According to r²SCAN, α-Sn has a volume of 35.4 Å³ per atom. Experimentally, Sn (Fd-3m) has a volume of 34.19 Å³/atom (diffraction).

At the PBE level, GeSi4C4Sn (Imm2) (+2% biaxial strain in the (001) plane) shows a lattice constant a of 3.191 Å, a lattice constant b of 18.37 Å, a lattice constant c of 4.585 Å, a density of 4.345 g/cm³, a mean distance to the nearest neighbour of 2.009 Å and a shortest distance from Si to its first shell of neighbours of 1.888 Å.

At the SevenNet-l3i5+D3(BJ) (machine-learned potential) level, Ga4Se3S (P3m1) (-1.2% biaxial strain in the (0001) plane) (remark: without LO-TO splitting) shows a highest zone-center phonon of 308 cm⁻¹. In the lab, unstrained Ga4Se3S (alloy, P-6m2) shows a highest zone-centre phonon of 324.9 cm⁻¹ (300 K, Raman scattering).

At the PBE level, PbNbO3 (Pm-3m) shows a formation energy of -1.99 eV per atom.